Simulation summary

DFT (r2SCAN) gives monoclinic MgGd₂SiO₆ [P2₁/c, No. 14] a shear modulus of elasticity of 109 GPa and an elastic modulus of 273 GPa.
r²SCAN0 gives monoclinic Sc₄SrSi₅O₁₇ [P2₁/m, No. 11] (remark: without LO-TO splitting) an ω_max(Γ) of 1237 1/cm.
Boltzmann equation in the hybrid HSE06 gives monoclinic WCa₃O₆ [P2₁/c, No. 14] (temperature: 300) an average lattice thermal conductivity at 300 K from the Boltzmann transport equation (HSE06) of 2.38 W/m-K, a lowest directional lattice thermal conductivity at 300 K from the Boltzmann transport equation with HSE06 of 2.33 W/m-K, a lattice thermal conductivity anisotropy ratio κ_max/κ_min at 300 K (BTE, HSE06) of 1.07, a phonon ⟨Γ/ω⟩ at 300 K (HSE06, BTE) of 4.45 % and a wave-like tunneling fraction of κL at 300 K from the Boltzmann transport equation with HSE06 of 27.01 %.
DFT (r2SCAN) predicts that monoclinic V₄ZnO₁₁ [C2/m, No. 12] has a mean atomic volume of 11.1 Å3/atom.
Meep, on r²SCAN with the gap of HSE06 gives monoclinic ZrNF [P2₁/c, No. 14] a wire-grid polarizer extinction ratio at 193 nm of 28.1 dB and a wire-grid polarizer transmittance at 193 nm of 28 %.
r²SCAN+rVV10 predicts that the hexagonal Cu₂Ba (10-11) surface [P6/mmm, No. 191] has a surface energy γ of 0.72 J m⁻².
DFT (r2SCAN) gives cubic Sc2O3 [Ia-3] a mean atomic volume of 11.9 Å3/atom. Measurements on Sc2O3 (Ia-3) find a volume of 11.89 Å³/atom (296 K, diffraction).
DFT (r2SCAN) predicts that tetragonal TaHfC₂ [P4/mmm, No. 123] has a mean atomic volume of 11.7 Å3/atom.
r²SCAN+rVV10 gives orthorhombic InZn₂NS₂ [Imm2, No. 44] (temperature: 300) a maximum directional lattice thermal conductivity at 300 K from the Boltzmann transport equation with r2SCAN of 24.36 W/m-K, a r2SCAN-BTE orientationally averaged lattice thermal conductivity at 300 K in the isotopically pure limit of 20.30 W/m-K, a τ_4ph⁻¹/τ_tot⁻¹ for heat-carrying modes (r2SCAN-BTE, T = 300 K) of 11.0 %, a phonon mean free path at which the normalized cumulative κL reaches 0.5 (BTE with r2SCAN, T = 300 K) of 207.5 nm, an a-axis lattice thermal conductivity at 300 K (r2SCAN, phonon BTE) of 24.36 W/m-K and a lattice contribution to the thermal conductivity along b at 300 K (Boltzmann transport, r2SCAN meta-GGA) of 16.20 W/m-K.
r²SCAN+rVV10, for the best-conducting or the mean polarisation gives orthorhombic Ag₂Ba₃Li₂KPo₂Te₆ [Cmm2, No. 35] a lowest plasmon energy for the most conductive or the average polarisation of 2.08 eV.
DFT (r2SCAN) gives tetragonal PdFeSe [P4/nmm, No. 129] a mean atomic volume of 19.6 Å3/atom.
DFT (r2SCAN) predicts that tetragonal GaSc₅S₄ [I4/m, No. 87] has a mean atomic volume of 18.4 Å3/atom.
DFT (r2SCAN) gives SnB4S7 [Pmn21] an E_f of -0.48 eV per atom.
r²SCAN+rVV10 predicts that tetragonal Bi₄Cd₂Mg₂Li₃Na [P-42m, No. 111] has an E_f of -0.40 eV per atom.
hybrid DFT (HSE06) gives monoclinic CuPbTlSiO₄ [P2₁/c, No. 14] (temperature: 300) a lattice thermal conductivity along the c axis at 300 K (BTE, HSE06) of 0.34 W/m-K.
DFT (r2SCAN) predicts that the (10-11) surface of Mo2GeAs [P-6m2] has a surface energy γ of 1.97 J m⁻².
DFT (r2SCAN) predicts that MgAg3 [P63/mmc] has a shear modulus of elasticity of 30 GPa and an elastic modulus of 82 GPa.
r²SCAN+rVV10 gives tetragonal Ge₅AsTe₄ [I4/mmm, No. 139] an E_f of 0.05 eV per atom.
DD-r²SCANH predicts that monoclinic SiB₄O₈ [C2, No. 5] has a DD-r²SCANH Eg(min. direct) − Eg(fundamental) of 0.34 eV.
DFT (r2SCAN) gives orthorhombic Os₄Re₃Mo [Pmm2, No. 25] a mean atomic volume of 14.4 Å3/atom.
PBEsol, with HSE06's band energies predicts that rhombohedral SnCaO₃ [R-3, No. 148] (carriers: electrons) has a μn from full matrix elements, maximum over axes of 160 cm²/(V s), a μe ⊥ c (tetragonal, trigonal or hexagonal) of 160 cm²/(V s), a mobility of electrons along the unique axis c of a uniaxial crystal of 120 cm²/(V s), a weighted electron mobility μ(m*_DOS/me)^(3/2) of 35 cm²/(V s), an electron momentum scattering time of 33 fs and an n-type Seebeck coefficient magnitude predicted by that model for 10¹⁸ carriers/cm³ of 320 μV/K.
DFT (r2SCAN) gives the orthorhombic Cu₁₀Hf₇ (100) surface [Cmce, No. 64] a surface energy γ of 2.08 J m⁻².
r²SCAN+rVV10, with independent particles predicts that rhombohedral Ru₂La₄Cl [R-3m, No. 166] has a thin-film extinction coefficient (k) at λ = 248 nm of 2.06 and a film refractive index at 248 nm of 1.45.
DFT (r2SCAN) gives monoclinic wolframite NbScO₄ a maximum directional lattice thermal conductivity at 300 K from the Boltzmann transport equation with r2SCAN of 10.46 W/m-K.
r²SCAN+D4 gives SeS [P3221] a shear modulus of elasticity of 9 GPa and an elastic modulus of 22 GPa.
DFT (r2SCAN) predicts that hexagonal MnCrSi₄ [P6₂22, No. 180] (remark: the magnetic order is undecided) has a maximum local magnetic moment of 1.16 Bohr magnetons, a μ_0M_s of 0.17 T, a magnitude of the spin polarization at the Fermi level of 94 % and a lowest energy among non-FM spin configurations, referenced to FM of 2 meV per magnetic atom.
DFT (r2SCAN) predicts that BaTa3Nb5O14 [Pmc21] has a magnetization M of 0.00 Bohr magnetons per atom.
r²SCAN+rVV10 gives trigonal Ta₃RhIn₂O₆F₁₂ [P-3, No. 147] a mean atomic volume of 13.5 Å3/atom.
rev-vdW-DF2 predicts that TaPo2Te3 [Cmcm] has an E_f of -0.11 eV per atom.
r²SCAN+rVV10 predicts that hexagonal BiSr₃N [P6₃/mmc, No. 194] has a D_calc of 5.64 g/cc, a ΔE vs. competing phases of -170 meV/atom and an E_coh of 3.74 eV per atom.
phonons at Γ and the response to a field (r²SCAN) predicts that NaPb2LaSe4 [Imma] (temperature: 600, bands: hse06, carriers: holes, doping: 19) has a static dielectric constant εs (AMSET input) of 48.2 and an effective polar-mode energy Epo of 20 meV.
r²SCAN, with independent particles predicts that monoclinic BaSb₂ [P2₁/m, No. 11] has a thin-film extinction coefficient (k) at λ = 365 nm of 2.42 and a film refractive index at 365 nm of 2.74.